Computed values

B₂AsP [P3m1], 1/1 superlattice | GFN1-xTB (tight binding) | mean atomic volume: 12.5 A^3/atom
KNbO3 [P4mm], -1.5% uniaxial strain along [001] | HSE06 hybrid DFT | mean atomic volume: 12.8 A^3/atom; vs observed: unstrained KNbO3 (P4mm): volume 12.98 Å³/atom (diffraction)
chalcopyrite CdSnAs2 [I-42d] | PET-OMAD-S (machine-learned potential) | mean atomic volume: 28.0 A^3/atom
Li₂MgCdBi₂ [P-4m2] | r2SCAN0 | mean atomic volume: 26.0 A^3/atom
AuCoP [F-43m] | DFT (PBEsol) | mean atomic volume: 14.4 A^3/atom
BaNiCu [P-6m2] | r2SCAN+rVV10 | mean atomic volume: 22.6 A^3/atom
LaNiAs [P6₃/mmc] | vdW-DF-cx | mean atomic volume: 20.2 A^3/atom
NbV₂Mo [F-43m] | r2SCAN meta-GGA | mean atomic volume: 15.0 A^3/atom
germanium | GFN1-xTB (tight binding) | mean atomic volume: 24.4 A^3/atom; vs observed: volume 22.64 Å³/atom (298 K, diffraction)
KBrCl₂ [R-3m] | r2SCAN meta-GGA | mean atomic volume: 40.2 A^3/atom
Nb4Pt [C2/m] | SG4 | mean atomic volume: 16.8 A^3/atom
α-NaFeO2-type SrHfN₂ [R-3m] | PET-OMAD-S (machine-learned potential) | mean atomic volume: 13.9 A^3/atom
KSnGaF₆ [P312] | mBEEF | mean atomic volume: 16.2 A^3/atom
Ca2PbSb2 [Immm] | MACE-MPA-0 (machine-learned potential) | mean atomic volume: 30.7 A^3/atom
Ti4Ni4In2BiSb [I-4] | PBEsol+U | mean atomic volume: 16.7 A^3/atom
zinc metasilicate [R3c] | rigid-ion Morse (force field) | mean atomic volume: 8.9 A^3/atom; vs observed: ZnSiO3 (C2/c): volume 11.05 Å³/atom (diffraction)